Computed values

compound & space group & system & measured & method & remark & magnetic moment [Bohr magnetons per atom] \\
\hline
L10 NiFe & P4/mmm & - & NiFe (alloy, Fm-3m): saturation moment per atom = 1.64 μB (magnetic induction) & MS-B86bl & - & 1.71 \\
Co12Ag3Pd & P-6m2 & on the lattice of Co12Cu3Pd & - & PBEsol & - & 1.14 \\
tetragonal VRuMn₂ & No. 123 & - & - & PBEsol & not the ground state & 0.72 \\
orthorhombic CrGa₂Bi₂ & No. 72 & - & - & PBEsol & - & 0.39 \\
trigonal CaFeTeO₆ & No. 149 & ↑↑↓ & - & B3PW91 & - & 0.07 \\
tetragonal Ti₂MnFeNi₂Al₂ & No. 115 & - & - & PBEsol & - & 0.07 \\
monoclinic Fe₂Co₇Pt₃ & No. 8 & -3% biaxial strain parallel to (001) & - & mBEEF & - & 1.62 \\
tetragonal Fe₃CoPd₂Ni₆ & No. 99 & +1% biaxial strain parallel to (110) & - & r2SCAN & - & 1.36 \\